## Y₂Fe₁₄B (P4₂/mnm)
DFT (LDA) results
local spin moment on Y: 0.05 μB
local spin moment on Fe: 1.61 μB
local spin moment on B: 0.03 μB
experiment: ordered moment = 2.32 μB (for Fe, average over Fe sites, neutron diffraction)

## hcp Y (P6₃/mmc)
r²SCAN0 results
local spin moment on Y: 0.41 μB

## YFe3 (R-3m)
revPBE+D3 results
local spin moment on Y: 0.28 μB
local spin moment on Fe: 2.17 μB
experiment: ordered moment = 1.77 μB (polycrystal, for Fe, 2 K, mean over Fe sites)